Computed values

According to r2SCAN+U, ScAlCrTiO6 (space group P1) has a cell volume per atom of 10.2 Å^3/atom.
At the hybrid DFT (HSE06) level, KAgF3 (space group Pnma) shows a calculated energy gap of 1.36 eV.
At the DFT-PBE level, a (100)-oriented surface of tiemannite (HgSe) (alt. termination) shows a surface energy γ of 0.89 J/m².
At the DFT (r2SCAN) level, La2Mn2AlGe3 (space group I-4m2) shows a ΔEf of -0.68 eV atom⁻¹.
According to HSEsol, defect chalcopyrite ZnGa2S4 (space group I-4) has a cell volume per atom of 20.4 Å^3/atom.
At the DFT (r2SCAN) level, α-GdB3O6 shows a D_calc of 4.84 g/cc, a formation energy with respect to competing phases of 2 meV/atom and an energy of cohesion of 6.91 eV atom⁻¹.
At the DFT-PBE level, CeIr3 (space group R-3m) shows a shear modulus μ of 46.8 GPa and an E-modulus of 131 GPa.
According to HSEsol, Au20Te3S7 (space group P1) has a cell volume per atom of 26.4 Å^3/atom.
According to r2SCAN+rVV10, CuTeCl (space group Pm) has a cell volume per atom of 24.3 Å^3/atom.
At the hybrid DFT (HSE06) level, Cs2RbBe2TaO6 (space group P-3m1) shows a calculated energy gap of 4.65 eV.
At the DFT-PBE level, NbOsSi (space group P-62m) (NM calculation) shows a ΔEf of -0.55 eV atom⁻¹.
At the r2SCAN+U level, Ca2MnTeO6 (space group R-3) shows a maximum local moment m_max of 4.20 μB, a saturation magnetisation μ_0M_s of 0.00 T and an energy advantage of parallel spin alignment over the best alternative arrangement of -19 meV per magnetic atom.
According to r2SCAN+rVV10, LiCuAl2Se4 (space group Pc) has a calculated energy gap of 2.32 eV.
According to DFT (r2SCAN), LaMnPt (space group Pnma) has a ΔEf of -0.81 eV atom⁻¹.
According to r2SCAN+U+rVV10, CoI2 (space group Pna2_1) has a maximum local moment m_max of 2.57 μB, a saturation magnetisation μ_0M_s of 0.00 T and an energy advantage of parallel spin alignment over the best alternative arrangement of -32 meV per magnetic atom.
According to hybrid DFT (HSE06), Li3AuO3 (space group C2/m) has a ΔEf of -1.37 eV atom⁻¹.
Experiment gives NaFeO2 (R-3m) a saturation moment per atom of 1.25 μB (in a saturating field, pulsed-field magnetization to 25 T). Experiment gives NaFeO2 (β, Pna21) an ordered moment of 4.2 μB (for Fe, 290 K). According to r2SCAN+U, NaFeO2 (space group R3) has a maximum local moment m_max of 3.72 μB, a saturation magnetisation μ_0M_s of 0.00 T and an energy advantage of parallel spin alignment over the best alternative arrangement of -247 meV per magnetic atom.
According to DFT (r2SCAN), Ta3Fe3C (space group Fd-3m) has a total magnetic moment per atom of 0.87 μB/atom.
At the DFT-PBE level, Gd2ScCu (space group I4/mmm) shows a calculated energy gap of 0.00 eV.
At the PBEsol+DMFT at 600 K, paramagnetic level, MnSiO3 (space group R-3) (double counting: following, kelvin: 600) shows a calculated energy gap of the paramagnetic state from dynamical mean-field theory of 5.6 eV, a DMFT long-time local moment along one axis in the paramagnetic state, maximum over sites of 4.8 μB and a largest DMFT instantaneous local moment m_inst along the spin quantisation axis of 4.86 μB.
At the r2SCAN+rVV10 level, LiZrPdAl (space group F-43m) shows a ΔEf of -0.66 eV atom⁻¹.
According to DFT (r2SCAN), Mn2Cu4InSn (space group P4/mmm) has a cell volume per atom of 14.8 Å^3/atom.
According to r2SCAN+rVV10, KHBOF3 (space group P2_1) has a D_calc of 2.50 g/cc, a formation energy with respect to competing phases of 24 meV/atom and an energy of cohesion of 4.85 eV atom⁻¹.
According to r2SCAN+rVV10, LaMgSnBr (space group P-3m1) has a ΔEf of -1.16 eV atom⁻¹.